First-principles data

We ran DFT-LDA on TiSn2 (space group Fddd) and found that its density of states within about 0.4 eV of the Fermi level is 0.739 states/eV per atom.
When Ru3Si2B2 (space group Cmmm) is calculated with DFT (PBEsol), the calculated band gap is 0.00 eV.
We ran PET-OMat-S (machine-learned potential) on Hf3V5Zn2 (space group Amm2) and found that its shear modulus (Hill average) is 33.32 GPa, its Young's modulus (Hill average) is 91.02 GPa, its Poisson's ratio (Hill average) is 0.366, its longitudinal speed of sound in a polycrystal is 4.112 km/s, its transverse speed of sound in a polycrystal is 1.892 km/s and its elastic Debye temperature is 249.7 K.
We ran r2SCAN meta-GGA on Rb2SrSn2S4 (space group C2/m) and found that its volume is 30.6 Å³ per atom.
We ran PET-MAD-S 1.6 (machine-learned potential) on NaSrRhF6 (space group P312) and found that its volume is 15.1 Å³ per atom.
When MoPO5 (space group C2/c) (pressurized to 4 GPa) is calculated with HSE06 hybrid DFT, the magnetic moment is 0.14 μB per atom.
When Na4SnP2 (space group R-3m) is calculated with DFT (PBEsol), the formation energy is -0.16 eV per atom.
We ran DFT (PBEsol) on Hf3Nb3Pt2 (space group Pmm2) (lattice parameters set to Ta3Nb3Pt2 values) and found that its elastic Debye temperature is 343.7 K.
We ran HSE06 hybrid DFT on NiZnC4N4 (space group P42/mcm) (pressurized to 6 GPa) and found that its lattice constant a is 4.615 Å, its lattice constant c is 14.31 Å, its density is 2.485 g/cm³, its mean distance to the nearest neighbour is 1.293 Å, its shortest distance from Ni to its first shell of neighbours is 1.806 Å and its longest distance from Ni to its first shell of neighbours is 1.806 Å. Experimentally, NiZnC4N4 (P42/mcm) at ambient pressure has a = 5.263, c = 12.987 Å (single crystal, 300 K, single-crystal X-ray diffraction).
We ran r2SCAN meta-GGA on Mo2B (space group P-31m) and found that its formation energy is -0.13 eV per atom. In the lab, Mo2B (I4/mcm) shows a formation enthalpy of -25.5 kcal/mol, or -0.369 eV/atom (298 K).
We ran PBEsol+D3 on InSnBi (space group I4mm) and found that its formation energy is 0.02 eV per atom.
We ran CHGNet 0.3.0 (machine-learned potential) on B2 PdCu and found that its bulk modulus is 158 GPa.
We ran PBEsol+DMFT on Cu3Ni3Sn2 (space group Pm) (-1.2% biaxial strain in the (010) plane) and found that its largest lasting moment of a d shell in the paramagnet is 0.063 μB, its largest instantaneous moment of a d shell is 0.951 μB and its mass enhancement of the quasiparticles is 1.253.
We ran r2SCAN+D3(BJ)-ATM+SOC on Y5HfN6 (space group C2/m) (remark: doubtful: it includes the strain energy of another functional's geometry) and found that its formation energy is -2.05 eV per atom.
We ran r2SCAN meta-GGA on Pt3GeS4 (space group Pmm2) and found that its formation energy is -0.09 eV per atom.
We ran r2SCAN meta-GGA on BaPdRhGe2 (space group F222) (I-4m2-ordered) and found that its volume is 22.0 Å³ per atom.
We ran HISS on Ag2CdSnSTe3 (space group Cc) and found that its calculated smallest direct gap is 0.997 eV.
When YGaS3 (space group Pnma) is calculated with r2SCAN meta-GGA, the volume is 19.8 Å³ per atom.
When CaPdSi2Ge (space group I4mm) (on the lattice of CaPdGa2Ge) is calculated with r2SCAN meta-GGA, the mean distance to the nearest neighbour is 2.627 Å and the mean distance from the Si site to its 8 nearest neighbours is 2.719 Å.
When Ni2CuTi5 (space group Imm2) is calculated with r2SCAN meta-GGA, the density is 6.121 g/cm³, the mean distance to the nearest neighbour is 2.630 Å, the lattice constant a is 3.723 Å, the lattice constant b is 3.927 Å, the lattice constant c is 15.60 Å and the mean distance from the Ti site to its 12 nearest neighbours is 2.737 Å.
We ran GFN1-xTB (tight binding) on BeSe2 (space group Pnnm) and found that its volume is 17.2 Å³ per atom.
We ran rev-vdW-DF2 on MoPd7 (space group I4/mmm) (-2.25% biaxial strain in the (100) plane) and found that its calculated band gap is 0.00 eV.
When GaAlO3 (space group R3m) is calculated with MACE-MPA-0 (machine-learned potential), the formation energy is -2.55 eV per atom.
We ran HSE06 hybrid DFT on Mg3V2S8 (space group R-3m) and found that its volume is 21.5 Å³ per atom.
When CO2 (space group Cmce) is calculated with HSE06 hybrid DFT, the calculated band gap is 8.44 eV.
We ran r2SCAN meta-GGA on Cs3RbGa4H4 (space group Pm) (remark: doubtful) and found that its mean distance to the nearest neighbour is 2.040 Å and its lattice constant c is 11.57 Å.
We ran MACE-MPA-0 (machine-learned potential) on CrMoN2 (space group Cm) and found that its bulk modulus is 319 GPa.
When YPdAu4 (space group R3m) is calculated with r2SCAN meta-GGA, the volume is 18.9 Å³ per atom.
When FeRhPtAu5 (space group Pmm2) is calculated with DFT (PBEsol), the magnetic moment is 0.53 μB per atom.
We ran SevenNet-0 (machine-learned potential) on W2Ru7Ni (space group P3m1) and found that its elastic constant C44 is 30.16 GPa, its Poisson's ratio (Hill average) is 0.446, its longitudinal speed of sound in a polycrystal is 4.821 km/s, its transverse speed of sound in a polycrystal is 1.504 km/s and its elastic Debye temperature is 210.6 K.
We ran PET-OMAD-S+D3(BJ) (machine-learned potential) on Sb2S2Se (space group Pnnm) and found that its bulk modulus is 44 GPa.
When Li3AgCl4 (space group R3m) is calculated with r2SCAN meta-GGA, the calculated band gap is 3.18 eV.